Compound; Symmetry; System; Functional; Remark; Volume per atom [Å3/atom]; experiment
C15 TaV2; -; -; PBEsol; -; 14.6; volume = 15.29 Å³/atom (diffraction)
NbIr2Co; No. 123; -; PBEsol; -; 13.7; -
Ba2C2I; No. 15; -; PBEsol; -; 29.2; -
Hf3Fe; Pm-3n; -; HSE06; not the ground state; 20.3; -
MgCdZnHgTe4; Pmm2; -; SCAN+rVV10; -; 32.3; -
SrCaIrAuIn4; P1; -1% biaxial strain in the (001) plane; PET-MAD-S 1.6 (machine-learned potential); -; 23.7; -
Ti3Nb2V2N7; No. 160; at 5 GPa; r2SCAN; -; 9.5; -
ordered Sn0.2Si0.8C; No. 156; -; GFN1-xTB (tight binding); -; 11.7; -